Computed values

Task: estimate the optB86b-vdW result for tetragonal BaHf2As2 in I4/mmm.
Answer: volume 25.2 Å³/atom

Task: estimate the rev-vdW-DF2 result for trigonal elemental selenium in P3_121 (remark: doubtful).
Answer: volume 25.9 Å³/atom
Experiment gives it a volume of 27.10 Å³/atom (diffraction).

Task: estimate the PBEsol result for monoclinic La4Ga2Si3Ge3 in C2.
Answer: volume 22.1 Å³/atom

Task: estimate the rVV10 result for monoclinic InSbSeTe2 in C2/m.
Answer: volume 31.5 Å³/atom

Task: estimate the HSE06 result for tetragonal Mg2PbSiBi4 in I-4.
Answer: volume 35.9 Å³/atom

Task: estimate the vdW-DF-cx result for NbIr in P4/mmm (+1.6% biaxial strain in the (110) plane).
Answer: volume 16.0 Å³/atom
In experiments on unstrained NbIr (P4/mmm), the volume is 15.65 Å³/atom (diffraction).

Q: What does PBEsol give for trigonal cadmium(II) sulfide in P3_121 (remark: doubtful)?
A: The volume is 22.0 Å³/atom.
Experiment gives CdS (F-43m) a volume of 24.81 Å³/atom (diffraction).

Q: What does PBEsol give for monoclinic SnGe3C2 in Cm (at a pressure of 4 GPa)?
A: The volume is 15.7 Å³/atom.

Task: estimate the HSE06 result for orthorhombic LaCu2Pt3 in Cmmm.
Answer: volume 17.5 Å³/atom

Task: estimate the PET-MAD-S 1.6 (machine-learned potential) result for tetragonal BaSrLi in I4mm.
Answer: volume 47.1 Å³/atom

Task: estimate the r2SCAN result for Ga5P3As2 in R3m.
Answer: volume 21.2 Å³/atom

Task: estimate the r²SCAN0 result for trigonal Sc2InN3 in P-3m1 (at a pressure of 4 GPa).
Answer: volume 11.5 Å³/atom

Task: estimate the SevenNet-0 (machine-learned potential) result for monoclinic Zn3Al in C2/m.
Answer: volume 15.5 Å³/atom

Task: estimate the r²SCAN+SOC result for trigonal NaCaLaBr6 in P3 (-0.75% (11-20) biaxial strain).
Answer: volume 28.1 Å³/atom

Task: estimate the SOGGA result for LaZn3Si in Fmm2.
Answer: volume 18.0 Å³/atom

Task: estimate the LDA result for hexagonal Cs2CdZnP2 in P-6m2.
Answer: volume 28.4 Å³/atom

Q: What does PBEsol give for Ru4TiO8 in C2/m?
A: The volume is 11.4 Å³/atom.

Task: estimate the PBEsol result for tetragonal ZnSc2ZrN4 in I-4.
Answer: volume 13.8 Å³/atom

Q: What does LDA give for monoclinic BaBiAs in P2_1/m?
A: The volume is 31.8 Å³/atom.

Task: estimate the BEEF-vdW result for monoclinic Ta3NbAs4Se4 in Pm.
Answer: volume 19.8 Å³/atom

Task: estimate the r²SCAN+rVV10 result for monoclinic SnTi2S6 in C2/m.
Answer: volume 21.2 Å³/atom

Q: What does PET-OMat-S (machine-learned potential) give for monoclinic CaPb2SnTe4 in P2/m (under uniaxial strain of -1.2% in the [001] direction)?
A: The volume is 34.2 Å³/atom.

Task: estimate the optB88-vdW result for tetragonal Pt2Ag in I4/mmm.
Answer: volume 16.3 Å³/atom

Task: estimate the r2SCAN result for trigonal Al2BAs3 in P3m1 (under uniaxial strain of +1% in the [0001] direction).
Answer: volume 20.0 Å³/atom